Simulation summary

CaTiO<sub>3</sub> (calcium titanium oxide) (Imma); rSCAN; calculated minimum direct band gap 2.811 eV [observed: CaTiO3 (orthorhombic perovskite, Pnma): smallest direct gap = 3.5 eV (Gamma-Gamma, approximate)]
WTe<sub>2</sub> (tungsten telluride), two-dimensional structure, +0.5% biaxial strain in its plane; optB86b-vdW; energy relative to the unstrained structure 0.569 meV atom⁻¹; mean in-plane 2D stress (positive = tensile) 0.542 N/m
Ba6GeN2Te (P-6m2), -0.5% biaxial strain in the (0001) plane; PBE; volume 33.6 Å3/atom
hexagonal V2TaMoP4 (vanadium tantalum molybdenum phosphide) (No. 187), ε_biax = -3% in the (0001) plane; PBE (remark: doubtful); energy relative to the unstrained structure 23.82 meV atom⁻¹
HfZr2N3 (P-3m1); LDA; E<sub>form</sub> -2.20 eV per atom
W<sub>2</sub>IrPt intermetallic (Pmm2), -2.25% biaxial strain in the (100) plane; PET-MAD-S 1.6 (machine-learned potential); volume 14.7 Å3/atom
TaNiSi (F-43m); PBEsol; second-order elastic constant C<sub>44</sub> 80.56 GPa; Voigt-Reuss-Hill Poisson ratio ν<sub>VRH</sub> 0.328; longitudinal sound velocity v<sub>l</sub> (polycrystalline) 5.529 km s⁻¹; v<sub>t</sub> (polycrystal) 2.799 km s⁻¹; Debye temperature from elastic constants 381.2 K
LaTi<sub>2</sub>S<sub>4</sub>I (P4/mmm); PBE (remark: without LO-TO splitting); highest optical phonon frequency at Γ 324 1/cm
TaNiSi<sub>2</sub> (tantalum nickel silicide) (Pmn2<sub>1</sub>); MACE-MPA-0 (machine-learned potential); E<sub>form</sub> -0.37 eV per atom
CuGaAsCl (I212121), -2.4% biaxial strain in the (100) plane; HSE06; calculated minimum direct band gap 1.482 eV
KV3O8 (P21/m); r2SCAN; maximum atom-resolved spin moment 0.000 μ_B
Ti2Cl3I3 (Pm), +1.5% uniaxial strain along [010]; PBE+D3(BJ) (remark: doubtful); mean density of states in a window of roughly ±0.2 eV centred on E<sub>F</sub> 0.461 states/eV per atom
V<sub>3</sub>Sb<sub>2</sub> (vanadium antimonide) (R-3m); r2SCAN+rVV10; volume 17.6 Å3/atom
ZrPbTe<sub>4</sub> (zirconium lead telluride) (Cmc2<sub>1</sub>); r2SCAN (remark: doubtful: it includes the strain energy of another functional's geometry); E<sub>form</sub> -0.61 eV per atom
cubic Sc<sub>2</sub>O<sub>3</sub> (Ia-3); PBE; mass per unit volume 3.761 g/cm³; mean NN distance 2.104 angstrom; cell length a 9.914 angstrom; average Sc-site bond length (6 nearest neighbors) 2.136 angstrom [observed: density = 3.864 g/cm³ (body-centred cubic), a = 9.86 Å]
KLiBi<sub>2</sub>O<sub>6</sub> (potassium lithium bismuth oxide) (R3m); PBE; E<sub>form</sub> -0.89 eV per atom
CaCoZnIn<sub>3</sub> intermetallic (Cmcm); PBE; E<sub>form</sub> -0.15 eV per atom
Cd<sub>4</sub>SeTe<sub>3</sub> (Pmm2); r2SCAN; volume 33.6 Å3/atom
Ru<sub>2</sub>Al<sub>9</sub> intermetallic (P2<sub>1</sub>/c); PBE; cell length a 6.338 angstrom; length of lattice vector b 6.519 angstrom; cell parameter along the c axis 8.831 angstrom; mass per unit volume 4.071 g/cm³; mean NN distance 2.522 angstrom; angle between the a and c axes of the conventional cell 95.83 degrees
Ag<sub>5</sub>CuBi<sub>2</sub> intermetallic (Pmm2); PBEsol; volume 19.2 Å3/atom
Sb<sub>2</sub>S<sub>3</sub> (R-3m); PBE+D3(BJ); volume 23.6 Å3/atom [observed: Sb2S3 (Pnma): volume = 24.38 Å³/atom (293 K, diffraction)]
Sn<sub>2</sub>GeSi<sub>3</sub>N<sub>8</sub> (Pm), +1.2% biaxial strain in the (001) plane; SevenNet-l3i5 (machine-learned potential); energy relative to the unstrained structure 2.857 meV atom⁻¹; mean biaxial stress (tension positive) 2.942 GPa
GeSi<sub>4</sub> (Cm), -0.5% biaxial strain in the (100) plane; GFN1-xTB (tight binding); volume 22.3 Å3/atom
wurtzite AlAs; PBEsol; static dielectric constant κ 11.5 [observed: AlAs (zincblende, F-43m): static permittivity = 10.1 (300 K)]
InGa<sub>4</sub>Sb<sub>5</sub> (indium gallium antimonide) (R3m), +2% biaxial strain in the (0001) plane; r2SCAN (remark: doubtful: so small a gap may close between the k-points); calculated E<sub>gap</sub> 0.10 eV
δ′-Ti<sub>2</sub>N (I4<sub>1</sub>/amd), +1% biaxial strain in the (001) plane; PBEsol; perpendicular strain ε<sub>⊥</sub> along the (001) normal -0.580 %
BaSn<sub>2</sub>PAs (P4mm), on the lattice of BaZn2PAs; HSE06; calculated E<sub>gap</sub> 0.00 eV
In2TeSe (R3m); MACE-MPA-0+D3(BJ) (machine-learned potential); volume 32.6 Å3/atom
MoRu intermetallic (P-6m2), +1.2% biaxial strain in the (0001) plane; LDA; volume 14.3 Å3/atom
LiZnF<sub>3</sub> (lithium zinc fluoride) (Cmcm), at 8 GPa; PBE0@PBE; calculated minimum direct band gap 8.238 eV
rock-salt RbI (Fm-3m); RPBE; volume 56.5 Å3/atom [observed: volume = 49.47 Å³/atom (diffraction)]
HfSn2N4 (Pm); HSE06@PBE; calculated minimum direct band gap 1.657 eV